Computed values

When the point defect Nb_Si in thortveitite-type O7Si2Y2 (1 in 6) is calculated with r2SCAN+D3(BJ), the substitution energy is 2.75 eV.
We ran GGA-PBEsol on the point defect Ti_In (site 8 of 8) in As6In8PSb [Cm, #8] (1 in 16) and found that its calculated gap between filled and empty levels is 0.000 eV.
We ran HSE06 hybrid DFT on AgC2Li [P-6m2, #187] and found that its calculated band gap is 2.42 eV.
We ran DFT-LDA on the point defect F_O (site 1 of 3) in Al4CaO8Sr [Imm2, #44] (1 in 24) (remark: doubtful: it includes the strain energy of another functional's geometry) and found that its substitution energy is 2.41 eV.
We ran HSE06 hybrid DFT on the point defect Hf_V in high-pressure δ-O5V2 (1 in 8) (remark: doubtful: the cell isn't fully relaxed) and found that its calculated widest gap near the Fermi level is 2.934 eV and its calculated gap between filled and empty levels is 0.000 eV. Experiment gives undoped O5V2 (orthorhombic Pmmn) an optical gap of 2.08 eV (powder, 300 K, UV-vis diffuse reflectance).
We ran HSE06 hybrid DFT on the (010) surface of BiTaO4 [Cm] (5.9 Å film) and found that its ionization energy is 6.29 eV.
When the (110) surface of In2SnS [I-42d] (8.8 Å film) is calculated with r2SCAN+D3(BJ)-ATM, the electron affinity is 3.80 eV.
When BaGeMg [P4/nmm, #129] is calculated with optB88-vdW, the volume is 28.9 Å³/atom. As measured, it has a volume of 28.42 Å³/atom (diffraction).
We ran r2SCAN meta-GGA on the neutral point defect V_Co (4-fold site) in As3Co6MgSb [P-6m2, #187] (33-atom cell) and found that its density of states within about 0.4 eV of the Fermi level is 0.534 states/eV per atom, its spin polarisation near the Fermi level is -3.73 %, its net spin moment of the cell is 12.29 μB and its largest spin moment on one atom is 1.251 μB.
We ran OFR2 on the point defect Sb_P (8-fold site) in HgP2Sr2 [Cmc2_1, #36] (1 in 12) and found that its calculated widest gap near the Fermi level is 0.435 eV and its calculated gap between filled and empty levels is 0.435 eV.
When As5In6P [R3, #146] is calculated with r2SCAN meta-GGA (remark: doubtful: the gap is so narrow that the bands may be inverted), the hole mass (harmonic mean over directions) is 0.065 m_e.
When Pd3Si4Sr2Zn [P-4m2, #115] is calculated with PET-OMat-S (machine-learned potential), the bulk modulus is 87 GPa.
We ran r2SCAN+SOC on the point defect Be_Bi in rhombohedral Bi (1 in 32) (remark: doubtful: it includes the strain energy of another functional's geometry) and found that its substitution energy is 1.83 eV.
When the point defect Pt_Pd in AuIn4PdSr2 [Amm2, #38] (1 in 4) is calculated with HISS, the density of states within about 0.4 eV of the Fermi level is 0.324 states/eV per atom.
We ran DD-PBE0 on a neutral N vacancy (site 6 of 8) in In6GaAlN8 [Pm] (32-atom cell) (remark: doubtful: the step to a band edge, which was taken from another method's bands, may not hold here) and found that its calculated gap between filled and empty levels is 0.000 eV.
When the (11-20) surface of SrMgSe2 [R-3m] (10.3 Å film) is calculated with HISS (remark: doubtful: it includes the strain energy of another functional's geometry), the surface energy is 0.69 J/m2.
We ran TM on GeRh14Si [Fmm2, #42] (remark: doubtful: it includes the strain energy of another functional's geometry) and found that its formation energy is -0.15 eV/atom.
When the point defect Mg_In (site 7 of 7) in AlIn7Sb8 [P1, #1] (1 in 14) is calculated with r2SCAN meta-GGA, the calculated widest gap near the Fermi level is 0.377 eV and the calculated gap between filled and empty levels is 0.000 eV.
We ran HSE06 hybrid DFT on AlAs4BGa2 [R3m, #160] and found that its formation energy is -0.25 eV/atom.
We ran GGA-PBEsol on Ba3Bi4Sc2 [C2/m, #12] and found that its volume is 37.3 Å³/atom.
We ran r2SCAN+D3(BJ)-ATM+SOC on AsSc5Se5 (100) [C2/m, #12] (17.1 Å film) and found that its density of states within about 0.2 eV of the Fermi level is 0.428 states/eV per atom.
When the point defect Pb_Ge in Cu2GeTe3 [Cm, #8] (1 in 5) is calculated with r2SCAN meta-GGA, the lattice constant a is 7.361 Å, the lattice constant b is 12.76 Å, the lattice constant c is 4.313 Å, the mean distance from the doped site to its 4 nearest neighbours is 2.924 Å and the change in volume per atom is 2.103 %.
We ran DD-RSH-CAM on the point defect Cd_Hg in GeHgI6K2 [R3, #146] (1 in 4) and found that its calculated widest gap near the Fermi level is 3.197 eV and its calculated gap between filled and empty levels is 3.197 eV.
We ran GGA-PBEsol on the point defect P_Ge (site 12 of 12) in Ge12Si3Sn [Pm, #6] (1 in 24) and found that its substitution energy is -0.03 eV.
We ran SOGGA on CrN (100) [I4/m, #87] (11.2 Å film) and found that its density of states within about 0.2 eV of the Fermi level is 0.640 states/eV per atom, its spin polarisation near the Fermi level is -2.40 % and its largest spin moment on one atom is 2.019 μB.
When the point defect S_I in a sheet of Au2BrI (1 in 9) is calculated with GGA-PBEsol (remark: doubtful), the net spin moment of the cell is 0.494 μB and the largest spin moment on one atom is 0.194 μB.
We ran r2SCAN meta-GGA on Cu5O13Sc5 [P1, #1] and found that its calculated gap between filled and empty levels is 0.027 eV.
When the point defect Zr_Ti in C2Nb2Ti [C2/c, #15] (1 in 6) is calculated with GGA-PBEsol, the density of states within about 0.4 eV of the Fermi level is 0.504 states/eV per atom.
When the point defect Cd_Li in BeLiSb [Cmc2_1, #36] (1 in 8) is calculated with PET-OMat-S (machine-learned potential), the substitution energy is 2.12 eV.
When the point defect Si_Ga (9-fold site) in Ga4Nb5 [P6_3/mcm, #193] (1 in 16) is calculated with HSE06 hybrid DFT, the density of states within about 0.4 eV of the Fermi level is 0.333 states/eV per atom.
When a (100)-oriented slab of CuMg4Zn (about 13 Å thick, with Cd for the outermost Mg) is calculated with HSE06 hybrid DFT, the density of states within about 0.2 eV of the Fermi level is 0.311 states/eV per atom.
We ran r2SCAN meta-GGA on a (101)-oriented slab of CoNb2 (about 10 Å thick, with Ni for the outermost Co) and found that its work function is 4.06 eV.